Computed values

LaAlTe2 [Pm], -3.6% uniaxial strain along [001], other dimensions held | SCAN0 | theoretical min. direct gap: 1.522 eV
SiSH₂ [Cm, no. 8] | rev-vdW-DF2 | atomic volume: 18.0 Å³ per atom
tin(IV) selenide [I-42d, no. 122] | PET-MAD-S 1.6+D3(BJ) (machine-learned potential) (remark: doubtful: it relaxed to a cell whose proportions differ from the given one's by over 8%) | atomic volume: 30.0 Å³ per atom; vs experiment: SnSe2 (P-3m1): volume = 25.73 Å³/atom (diffraction)
B4P3Sb [P3m1], +1% uniaxial strain along [1-100], other dimensions held | r2SCAN | wavenumber of the lowest-lying optical phonon at the Brillouin zone centre (negative if imaginary): 110.3 cm⁻¹
Cr₄Pd [Fmmm, no. 69] | r2SCAN | DOS within ~0.4 eV of E_F: 0.900 states/eV per atom
Cd₃Mn₃Se₄Te₂ [P3m1, no. 156], using the Mg₃Mn₃Se₄Te₂ cell parameters | LDA | magnetic moment: 1.22 μB per atom
Ag2PtF6 [R-3], +0.75% shear strain between [1-100] and [0001] | r2SCAN | wavenumber of the lowest-lying optical phonon at the Brillouin zone centre (negative if imaginary): 46.16 cm⁻¹ | average ε_∞: 3.050 | zero-frequency electronic refractive index (directional average): 1.746
NbRhCo2Ni2 [Imm2] | MS1 (remark: doubtful: it includes the strain energy of another functional's geometry) | energy of mixing ΔE_mix (reference states: NbRhNi₄ and NbRhCo₄, both in space group F-43m): 3.156 meV per atom
Ca₂PtGaO₆ [R-3, no. 148] | PBEsol | compression modulus: 172 GPa
cuprite dicopper oxide, uniaxial strain ∥ [111]: +2.25%, transverse dimensions constant | PET-OMAD-S (machine-learned potential) | strain energy per atom: 2.210 meV per atom | uniaxial tensile stress (negative in compression): 2.022 GPa
BaIn₂Ga₂ [I4/mmm, no. 139], under biaxial strain of +3.6% in the (110) plane | OFR2 | DOS within ~0.2 eV of E_F: 0.279 states/eV per atom | strain energy per atom: 18.38 meV per atom | mean in-plane normal stress in the tension-positive convention: 3.028 GPa
La₂GaSi₂ [Immm, no. 71] | r²SCAN+D3(BJ) | DOS within ~0.2 eV of E_F: 0.638 states/eV per atom
PtAg₃ [Pm-3m, no. 221] | HSEsol | atomic volume: 16.2 Å³ per atom
Ta2AlCo5 [C222], +1.2% uniaxial strain along [100] | OFR2 | magnetic moment: 0.32 μB per atom
cadmium(II) sulfide [P6₃mc, no. 186], under 3 GPa pressure | PBE0 | theoretical min. direct gap: 2.946 eV; vs experiment: CdS (sphalerite, F-43m) at ambient pressure: band gap = 2.42 eV (298 K)
Cd₂HgBeS₄ [Pmm2, no. 25] | HSE06 | D_calc: 5.249 g/cm^3 | average nearest-neighbor distance ⟨d_NN⟩: 2.332 angstrom | lattice parameter along the a axis: 3.925 angstrom | b lattice parameter: 7.950 angstrom | lattice parameter c: 5.705 angstrom | average Be-site bond length (4 nearest neighbors): 2.181 angstrom
Ge₅Si [P2₁, no. 4] | HSE06 | theoretical min. direct gap: 1.117 eV
Pt₂Te₂SeS [Pm, no. 6] | PET-OMat-S (machine-learned potential) | compression modulus: 47 GPa
tellurium disulfide [R-3m, no. 166], -3% equibiaxial strain in (0001), other strain components zero | vdW-DF3-opt2 (remark: without LO-TO splitting) | highest phonon wavenumber at q = 0 (without LO–TO splitting): 319 cm⁻¹
Nb₂W₃Al [R-3m, no. 166] | PBEsol | electron-phonon resistivity at 300 K: 19.4 μΩ cm
Cs2ZnF5 [P4/mmm] | SevenNet-l3i5 (machine-learned potential) | compression modulus: 18 GPa
HfC₂ [P6/mmm, no. 191] | HSE06 | theoretical band-gap energy: 0.00 eV
SnVS3Se [P3m1] | PBEsol+DMFT | long-time d-shell moment in the paramagnet (maximum over sites): 1.054 Bohr magnetons | max. instantaneous d moment: 1.961 Bohr magnetons | quasiparticle mass enhancement 1/Z: 1.968
TaHfW4Mo2 [P-4m2] | PET-MAD-S 1.6 (machine-learned potential) | wavenumber of the lowest-lying optical phonon at the Brillouin zone centre (negative if imaginary): 105.9 cm⁻¹